Simulation summary

formula, space group, theory, compression modulus [GPa], lab value
rock-salt TaC, Fm-3m, optB88-vdW, 325, bulk modulus 344 GPa (room-temperature experiment of Brown et al. 1966)